First-principles data

HfSiCSn (space group P3m1) | r2SCAN meta-GGA | near-Fermi-level density of states (DOS, window half-width ≈ 0.2 eV): 0.533 states/eV per atom | average Fermi velocity: 2.941 10⁵ m/s
B2 rhodium aluminide | HSE03 | near-Fermi-level density of states (DOS, window half-width ≈ 0.2 eV): 0.193 states/eV per atom | average Fermi velocity: 7.412 10⁵ m/s
tetragonal HfRu3Zr2 (space group P4/mmm) | AM05 | near-Fermi-level density of states (DOS, window half-width ≈ 0.2 eV): 0.285 states/eV per atom
WVS2Se2 (space group P-6m2) | rVV10 | near-Fermi-level density of states (DOS, window half-width ≈ 0.2 eV): 0.155 states/eV per atom | spin polarization near EF: -37.46 % | polycrystalline shear modulus in the Voigt-Reuss-Hill approximation: 29.37 GPa | E_Hill: 73.90 GPa | elastic modulus C11: 171.5 GPa | elastic modulus C12: 49.52 GPa
hexagonal Ba2Ga3Si (space group P-6m2) | r2SCAN meta-GGA | near-Fermi-level density of states (DOS, window half-width ≈ 0.2 eV): 0.534 states/eV per atom | orientationally averaged unscreened plasma frequency: 3.198 eV | Drude plasma frequency for light polarized in the basal plane: 3.824 eV | ⟨ρλ⟩ (orientational average): 23.51 10⁻¹⁶ Ω m² | bulk resistivity × MFP, basal plane: 16.63 10⁻¹⁶ Ω m²
trigonal In7Sn2 (space group P-31m), (11-20)-plane biaxial strain: +1.6% | r2SCAN meta-GGA | near-Fermi-level density of states (DOS, window half-width ≈ 0.2 eV): 0.435 states/eV per atom | energy relative to the unstrained structure: 2.954 meV/atom | ⟨σ∥⟩ (tension positive): 1.190 GPa
trigonal S3Se2Sn3Te (space group P3m1) | DFT-LDA | near-Fermi-level density of states (DOS, window half-width ≈ 0.2 eV): 0.212 states/eV per atom
tetragonal AgPd2Y (space group P4/mmm) | TM | near-Fermi-level density of states (DOS, window half-width ≈ 0.2 eV): 0.340 states/eV per atom | average Fermi velocity: 5.270 10⁵ m/s
trigonal C4TaV2W (space group P3m1) | SOGGA | near-Fermi-level density of states (DOS, window half-width ≈ 0.2 eV): 0.793 states/eV per atom
HfTi3CN3 (space group Pm-3m) | r2SCAN meta-GGA | near-Fermi-level density of states (DOS, window half-width ≈ 0.2 eV): 0.345 states/eV per atom
monoclinic VZr5 (space group C2/m) | HISS | near-Fermi-level density of states (DOS, window half-width ≈ 0.2 eV): 0.907 states/eV per atom
trigonal MgMn2P2 (space group P-3m1) | PBEsol+U+SOC | near-Fermi-level density of states (DOS, window half-width ≈ 0.2 eV): 0.697 states/eV per atom | maximum site-projected spin moment: 1.080 μB | largest absolute orbital contribution to an atom's magnetic moment: 0.002 μB
trigonal barium silicide, (0001)-plane biaxial strain: -1.5% | r2SCAN+D3(BJ) | near-Fermi-level density of states (DOS, window half-width ≈ 0.2 eV): 0.288 states/eV per atom | average Fermi velocity: 5.941 10⁵ m/s | energy relative to the unstrained structure: 5.115 meV/atom | ⟨σ∥⟩ (tension positive): -2.253 GPa
Ta5W2 (space group R-3m) | WC | near-Fermi-level density of states (DOS, window half-width ≈ 0.2 eV): 0.971 states/eV per atom
tetragonal AgInSn2 (space group P4/mmm), shear strain of +4.5% between the [100] and [001] directions | r2SCAN+SOC | near-Fermi-level density of states (DOS, window half-width ≈ 0.2 eV): 0.387 states/eV per atom | average Fermi velocity: 9.522 10⁵ m/s | τ: 0.218 GPa
hexagonal CuNi3Si2 (space group P6/mmm) | AM05 | near-Fermi-level density of states (DOS, window half-width ≈ 0.2 eV): 0.482 states/eV per atom
orthorhombic ordered Sn1.5Si1.5Pb (space group Amm2), under an applied pressure of 1 GPa | DFT-LDA | near-Fermi-level density of states (DOS, window half-width ≈ 0.2 eV): 0.134 states/eV per atom
V2ZnN (space group P63/mmc) | revTPSS | near-Fermi-level density of states (DOS, window half-width ≈ 0.2 eV): 0.658 states/eV per atom
Ta2Pd (space group I4/mmm) | HSE12s | near-Fermi-level density of states (DOS, window half-width ≈ 0.2 eV): 0.804 states/eV per atom | average Fermi velocity: 4.231 10⁵ m/s
Zr4SnC2As (space group P-6m2) | HSE03 (remark: doubtful: the average over energy may be far from the value at the Fermi level itself, and can even change the other way) | near-Fermi-level density of states (DOS, window half-width ≈ 0.2 eV): 0.250 states/eV per atom
FeB-type HfSi (space group Pnma) | r2SCAN+rVV10 | near-Fermi-level density of states (DOS, window half-width ≈ 0.2 eV): 0.205 states/eV per atom
LaPtGe2Si (space group I4mm) | AM05 | near-Fermi-level density of states (DOS, window half-width ≈ 0.2 eV): 0.270 states/eV per atom
CuAl2-type iron hemiboride, under an applied pressure of 4 GPa | r2SCAN meta-GGA | near-Fermi-level density of states (DOS, window half-width ≈ 0.2 eV): 0.471 states/eV per atom | spin polarization near EF: -49.08 % | maximum site-projected spin moment: 2.465 μB [experiment: Fe2B (tetragonal CuAl2-type, I4/mcm) at ambient pressure: ordered moment 1.9 μB (for Fe)]
Ti5Ge (space group Cmmm) | GAM | near-Fermi-level density of states (DOS, window half-width ≈ 0.2 eV): 1.247 states/eV per atom
tetragonal ordered Sn0.375Ge0.625 (space group P-4m2), (110)-plane biaxial strain: -1.5% | DFT (PBEsol) | near-Fermi-level density of states (DOS, window half-width ≈ 0.2 eV): 0.064 states/eV per atom | energy relative to the unstrained structure: 3.601 meV/atom | ⟨σ∥⟩ (tension positive): -1.456 GPa
TiMoSi4 (space group P4/mmm) | DFT-LDA | near-Fermi-level density of states (DOS, window half-width ≈ 0.2 eV): 0.331 states/eV per atom
hexagonal MoNiRu2 (space group P-6m2), under an applied pressure of 4.5 GPa | vdW-DF-cx | near-Fermi-level density of states (DOS, window half-width ≈ 0.2 eV): 1.306 states/eV per atom | average Fermi velocity: 3.122 10⁵ m/s
trigonal PtSeTe (space group P-3m1), uniaxial [1-100] strain of -2.25% | r2SCAN+D3(BJ) | near-Fermi-level density of states (DOS, window half-width ≈ 0.2 eV): 0.351 states/eV per atom | energy relative to the unstrained structure: 4.285 meV/atom | σ_uniaxial (tensile > 0): -2.705 GPa
orthorhombic Co2Mo (space group Cmcm), under an applied pressure of 20 GPa | mBEEF | near-Fermi-level density of states (DOS, window half-width ≈ 0.2 eV): 0.898 states/eV per atom
tetragonal SnTi (space group I4/mmm) | r2SCAN meta-GGA | near-Fermi-level density of states (DOS, window half-width ≈ 0.2 eV): 0.897 states/eV per atom | average Fermi velocity: 3.385 10⁵ m/s | orientationally averaged unscreened plasma frequency: 4.307 eV | Drude plasma frequency for light polarized in the basal plane: 5.022 eV | c-axis Drude plasma frequency: 2.282 eV | ⟨ρλ⟩ (orientational average): 12.76 10⁻¹⁶ Ω m²
trigonal AsIn4N2P (space group P3m1) | WC | near-Fermi-level density of states (DOS, window half-width ≈ 0.2 eV): 0.111 states/eV per atom
cubic dinickel silicide (Ni2Si) (space group Fm-3m), fixed Ir2Si cell | r2SCAN meta-GGA | near-Fermi-level density of states (DOS, window half-width ≈ 0.2 eV): 0.565 states/eV per atom | average Fermi velocity: 5.183 10⁵ m/s | spin polarization near EF: 25.56 % | maximum site-projected spin moment: 0.208 μB | orientationally averaged unscreened plasma frequency: 5.937 eV | ⟨ρλ⟩ (orientational average): 9.406 10⁻¹⁶ Ω m² [experiment: unstrained Ni2Si (Pnma): plasma energy 2.4 eV (optical)]